First-principles data

When C4H10INO in P21/c is calculated with r2SCAN+rVV10, the nearest neighbours (H–N) is 1.04 Å, the nearest neighbours (C–H) is 1.09 Å, the nearest neighbours (C–O) is 1.42 Å and the nearest neighbours (H–I) is 2.52 Å. When Sr2Pd4SnGe3 in P-4m2 is calculated with r2SCAN meta-GGA, the field gradient Vzz (Sr) is 1.43 ×10²¹ V/m², the field gradient's asymmetry (Sr) is 0.46, the quadrupole coupling size (Sr) is 10.5 MHz, the highest NQR line (Sr) is 1.73 MHz, the field gradient Vzz (Sn) is -17.6 ×10²¹ V/m² and the field gradient's asymmetry (Sn) is 0.00. We ran r2SCAN meta-GGA on Ta2Nb5 in R-3m and found that its colour CIELAB (L*) is 76, its colour CIELAB (a*) is 2, its colour CIELAB (b*) is -3 and its colour CIELAB (C*) is 4. We ran r2SCAN+rVV10 on C7H6FNO in P21/c and found that its formation energy is -0.33 eV/atom. When Mn3Pd4Ag in Pmmm is calculated with r2SCAN meta-GGA, the site moments (Ag) is 0.04 μB. We ran r2SCAN+rVV10 on In2Te3 in I41md and found that its bulk over shear modulus is 2.06, its longitudinal sound speed is 2.23 km/s, its transverse sound speed is 1.21 km/s, its mean sound speed is 1.35 km/s, its Debye temperature is 117 K and its minimum lattice thermal conductivity is 0.22 W/(m K). As measured, In2Te3 (F-43m) has a longitudinal speed of sound of 2.56 km/s and a Debye temperature of 159 K (from elastic constants, from sound velocity). When Y2RuIrAl in Imm2 is calculated with r2SCAN meta-GGA, the reflectance (450 nm) is 47 %, the reflectance (550 nm) is 46 %, the reflectance (633 nm) is 51 % and the reflectance (650 nm) is 52 %. We ran r2SCAN meta-GGA on Y2IrPt3Al4 in P-4m2 and found that its absorption of a small sphere in water (400 to 700 nm) is 22 μm²/μm³ and its absorption of a small sphere in water (700 to 1350 nm) is 5.7 μm²/μm³. We ran r2SCAN meta-GGA on CaSn4 in Imma and found that its nearest neighbours (Sn–Sn) is 2.94 Å and its nearest neighbours (Ca–Sn) is 3.33 Å. When Eu4Mg3H14 in P-62m is calculated with r2SCAN meta-GGA, the electron mass (in the ab plane) is 1.6 m_e and the electron mass (along c) is 0.69 m_e. When RbFe3(SeO4)2(OH)6 in R-3m is calculated with r2SCAN+U, the field gradient Vzz (Rb) is -1.04 ×10²¹ V/m², the field gradient's asymmetry (Rb) is 0.03, the quadrupole coupling size (Rb) is 3.34 MHz, the highest NQR line (Rb) is 1.67 MHz, the field gradient Vzz (Fe) is 6.11 ×10²¹ V/m² and the field gradient's asymmetry (Fe) is 0.31. We ran r2SCAN meta-GGA on SrAgZnAl2 in Imm2 and found that its resistivity times mean free path along worst axis is 13.4 ×10⁻¹⁶ Ω m².